DFT results

[r2SCAN] PtPdSi4 (P4/mmm, no. 123): mean atomic volume = 16.0 Å³/atom
[rVV10] tungsten thiotetrachloride (P-1, no. 2), under 1.5 GPa: mean atomic volume = 23.7 Å³/atom [experiment: WSCl4 (P-1) at ambient pressure: volume = 26.27 Å³/atom (diffraction)]
[PBEsol] Pd2NiSn (Fm-3m, no. 225): mean atomic volume = 14.8 Å³/atom
[HSE06] BaAuZn3 (I4mm, no. 107) (remark: doubtful: it relaxed to a cell whose proportions differ from the given one's by over 8%): mean atomic volume = 23.1 Å³/atom